rhombohedral ordered W0.5Mo0.5S2 (R3m, rhombohedral), P atom occupying a S lattice site (site 3 of 4), 1 in 16
functional: PBE+D3(BJ)
theoretical largest Eg near the Fermi energy: 0.560 eV
theoretical occupied-unoccupied gap: 0.000 eV
expt.: W0.5Mo0.5S2 (R3m): band gap 2.2 eV (nanostructure, 1 layer, 295 K, scanning tunnelling spectroscopy)

trigonal aluminum antimonide (AlSb) (P3m1, trigonal), Ge atom occupying an Al lattice site, 1 in 18
functional: HSE06+D3(BJ)
remark: doubtful: the step to a band edge, which was taken from another method's bands, may not hold here
theoretical largest Eg near the Fermi energy: 0.323 eV
theoretical occupied-unoccupied gap: 0.000 eV
expt.: undoped AlSb (zincblende, F-43m): band gap 1.65 eV

hexagonal Ge2Bi2Te5 (P-3m1, trigonal)
functional: r2SCAN+rVV10
theoretical largest Eg near the Fermi energy: 0.762 eV
theoretical occupied-unoccupied gap: 0.762 eV

β-SiC
functional: HSE06 hybrid DFT
theoretical largest Eg near the Fermi energy: 2.253 eV
theoretical occupied-unoccupied gap: 2.253 eV
expt.: band gap 2.3 eV (3C, indirect)